r2SCAN run on monoclinic Y2O3 (C2/m), +1.5% biaxial strain in the (010) plane finished: cell volume per atom = 14 A^3/atom; vs observed: unstrained Y2O3 (Ia-3): volume 14.87 Å³/atom (diffraction)
PBEsol run on Mg2Ni2Al (Immm) finished: computed bandgap energy = 0.0 eV